| crystal | symmetry | system | experimental value | method | remark | result |
|---|---|---|---|---|---|---|
| C4F12O5Sb2 | C2/c | - | volume = 14.76 Å³/atom (diffraction) | r2SCAN+D3(BJ) | - | volume 14 Å^3/atom |
| ordered GeS0.5Te0.5 | R3m | -0.75% (0001) biaxial strain | - | optB86b-vdW | - | volume 24 Å^3/atom |
| Ga4AlB3Sb8 | Pmm2 | - | - | r2SCAN0 | - | calculated band gap E_g 1.1 eV |
| AsSbTe3 | P21/m | at the lattice parameters of BiAsTe3 | - | HSE06 | - | calculated E_g (direct) 0.830 eV |
| Ge3HfO8 | P-1 | P-1-ordered, unlike-pair fraction 46% | - | PBEsol | - | total-energy difference E − E(ordered P2) 0.002 meV atom⁻¹ |
| Hf2KO6Pb | C2/c | - | - | MACE-MPA-0 (machine-learned potential) | - | volume 18 Å^3/atom |
| hexagonal gallium(III) sulfide | - | - | Ga2S3 (Cc): volume = 21.34 Å³/atom (294 K, diffraction) | PBEsol | - | volume 22 Å^3/atom |
| Ti2Co3NiSiGe3 | P1 | -2% uniaxial strain along [100] | - | PBEsol | - | mean density of states in a window of roughly ±0.2 eV centred on E_F 0.739 states/eV per atom; ΔE vs. the undeformed cell 3.814 meV atom⁻¹; uniaxial stress (tension positive) -4.938 GPa |
| As4CaMg5 | P-3m1 | +2% (0001) biaxial strain | - | r²SCAN | doubtful: the k-points may have missed a band edge, or a crossing of bands | effective mass of electrons 0.41 m_0 |
| Nb3Pt8W | Immm | - | - | TM | - | mean density of states in a window of roughly ±0.4 eV centred on E_F 0.511 states/eV per atom |
| Al4AsNP2 | Pm | - | - | GAM | - | volume 18 Å^3/atom |
| Br4C4S3 | P-1 | at the lattice parameters of C4Cl4S3 | - | r2SCAN+D3(BJ) | doubtful | hole conductivity effective mass (directional harmonic mean) 2.622 m_0 |